Task: estimate the LDA result for CoGe2(101) (I4/mcm, #140) (t_film = 9.4 Å) (remark: doubtful: it includes the strain energy of another functional's geometry).
Answer: surface energy σ 1.31 J m-2

Task: estimate the r2SCAN result for a substitutional Cd impurity at the Ga site (10-fold site) in ScPdGa4 (P21/m, #11) (substituted fraction x = 1/16).
Answer: density of states within about 0.4 eV of the Fermi energy 0.296 states/eV per atom

Task: estimate the PET-OMat-S (machine-learned potential) result for ZrPd3(100) (I4/mmm, #139) (t_film = 7.9 Å).
Answer: surface energy σ 1.75 J m-2

Q: What does PBEsol give for the (010) surface of LiLa2NbO6 (P21/c) (11.5 Å film)?
A: The surface energy σ is 1.03 J m-2.

Task: estimate the HSE06 result for La5PSe4(001) (I4/mmm, #139) (t_film = 15.0 Å).
Answer: density of states within about 0.2 eV of the Fermi energy 0.393 states/eV per atom

Q: What does r2SCAN give for CoIr3Sb4P4 (P1) (remark: doubtful)?
A: The directionally averaged hole effective mass (harmonic mean) is 0.427 m_e.

Q: What does LDA give for Mg2Y2Cu(110) (Ibam, #72) (t_film = 11.5 Å) (remark: doubtful: it includes the strain energy of another functional's geometry)?
A: The surface energy σ is 0.99 J m-2.

Q: What does r2SCAN+SOC give for a neutral In-on-Y antisite (next to 2 In, 3 Te and 10 Y) in Y10In3Te3 (P-62m) (32-atom cell, from the pure elements) (remark: doubtful: it includes the strain energy of another functional's geometry)?
A: The ΔEf is 1.16 eV.

Task: estimate the LDA result for GeSi5(10-11) (R32, #155) (film thickness: 11.1 Å, termination: H).
Answer: electron affinity (EA) 3.35 eV

Q: What does HSE06 give for a substitutional Y impurity at the La site in LaPtBN (P4/nmm, #129) (substituted fraction x = 1/8)?
A: The substitutional energy is -0.11 eV.

Task: estimate the PBEsol result for Ti2TaMo6(010) (C2/m, #12) (t_film = 13.2 Å).
Answer: work function 4.79 eV

Task: estimate the PBEsol result for a substitutional Se impurity at the As site in K2CaMgAs2 (P-4m2, #115) (substituted fraction x = 1/8).
Answer: substitutional energy -0.43 eV

Task: estimate the PBEsol result for Ba2AuCu (Fm-3m, #225).
Answer: elastic stiffness constant C44 15.32 GPa, ν_VRH 0.307, speed of sound (longitudinal, polycrystalline) 2.708 km/s, polycrystalline shear wave velocity 1.430 km/s and ΘD (elastic) 153.9 K

Q: What does HISS give for a substitutional Ti impurity at the La site in La2FeZnO6 (R-3, #148) (substituted fraction x = 1/8)?
A: The M_tot per cell is 17 Bohr magnetons and the highest spin magnetic moment among all atomic sites is 4.168 Bohr magnetons.

Q: What does MACE-MPA-0 (machine-learned potential) give for HfNiSi(10-11) (R-3m, #166) (t_film = 3.5 Å)?
A: The surface energy σ is 1.63 J m-2.

Task: estimate the HISS result for a neutral Ag-site vacancy in Ba2AgZn4Ge3 (P-4m2, #115) (40-atom host supercell).
Answer: density of states within about 0.4 eV of the Fermi energy 0.214 states/eV per atom

Task: estimate the HSE06 result for a neutral K-on-In antisite in K2NaInAs2 (C2/c) (24-atom cell, from the pure elements) (remark: doubtful: it includes the strain energy of another functional's geometry).
Answer: ΔEf 2.74 eV

Task: estimate the PBEsol result for Ga substituting for Al in Sr3Al2As4 (C2/c) (1 in 8).
Answer: substitutional energy 0.42 eV

Q: What does r2SCAN give for Cu2HgSiS4 (I-42m, #121)?
A: The mean atomic volume is 19.2 A^3/atom.

Q: What does r2SCAN give for the (10-10) surface of YPd2Sn (P63/mmc) (3.9 Å film)?
A: The computed Eg is 0.00 eV.
When bulk YPd2Sn (Fm-3m) is measured, the band gap is 0 eV (a metal, no gap).

Q: What does r2SCAN-L give for W substituting for Ru in RuB2 (Pmmn) (1 in 8)?
A: The density of states within about 0.4 eV of the Fermi energy is 0.213 states/eV per atom.

Task: estimate the PBEsol+DMFT result for a neutral N-site vacancy in TiMoCN (P63mc, #186) (32-atom host supercell).
Answer: maximum dynamically screened moment of a d shell in the paramagnetic state 0.245 Bohr magnetons and maximum equal-time d-shell moment 1.735 Bohr magnetons

Q: What does HSE06 give for Hf4FeSi(101) (P4/mcc, #124) (t_film = 4.1 Å)?
A: The computed Eg is 0.00 eV.

Q: What does PBEsol give for Bi substituting for Sb in Ba2Mg4Sn3Sb (P-4m2) (1 in 4) (remark: doubtful)?
A: The density of states within about 0.4 eV of the Fermi energy is 0.232 states/eV per atom.

Q: What does r2SCAN give for a substitutional Cr impurity at the vanadium site in MgV2P2O10 (C2/m, #12) (substituted fraction x = 1/6)?
A: The M_tot per cell is 7 Bohr magnetons and the highest spin magnetic moment among all atomic sites is 1.657 Bohr magnetons.

Task: estimate the MS1 result for a sheet of MgVI4 (P2/m) (2 layers).
Answer: VBM depth below vacuum 5.29 eV

Q: What does LDA give for ScHfCo2(110) (P4/mmm, #123) (t_film = 8.8 Å)?
A: The computed Eg is 0.00 eV.

Q: What does PBEsol give for a neutral F-site vacancy (2-fold site) in CsPb2F5 (I4/mmm, #139) (32-atom host supercell) (remark: doubtful: the result may have an error that comes from the set-up or the analysis)?
A: The highest spin magnetic moment among all atomic sites is 0.077 Bohr magnetons.

Task: estimate the LDA result for Cu2HgSiSe2Te2(110) (Fmm2, #42) (t_film = 5.9 Å).
Answer: VBM depth below vacuum 5.25 eV

Task: estimate the LDA result for AgPdAu2Sn16 (P2, #3) (remark: doubtful: it includes the strain energy of another functional's geometry).
Answer: mixing energy relative to PdAuSn8 and AgAuSn8 in the P2/c structure -1.196 meV per atom

Q: What does M06-2X give for Ag2CdSnS3Se (Cm, #8)?
A: The median photon energy hν for optical transitions is 8.958 eV.

Task: estimate the HSEsol result for the (001) surface of ScSeS (C2/m) (15.1 Å film).
Answer: electron affinity (EA) 4.12 eV